YCuSn (space group No. 186); GGA-PBE; formation energy per atom -0.62 eV/atom
Hg3Te2Br2 (space group No. 199); r²SCAN; V/N 32.9 Å³ per atom; vs experiment: volume = 31.01 Å³/atom (diffraction)
TlCrS2 (space group No. 166); r²SCAN; formation energy per atom -0.83 eV/atom
Hf2Nb3Ni6Ir9 (space group No. 166); r²SCAN; magnetic moment per atom 0.00 μ_B/atom
MnMo2O4 (space group No. 46); r²SCAN; magnetic moment per atom 0.00 μ_B/atom
YMn3O6 (space group No. 50); r²SCAN; V/N 11.4 Å³ per atom
AgCuS (space group No. 11); r²SCAN; magnetic moment per atom 0.00 μ_B/atom
Be2SiO4 (space group No. 122); r²SCAN; V/N 8.1 Å³ per atom; vs experiment: Be2SiO4 (R-3): volume = 8.82 Å³/atom (diffraction)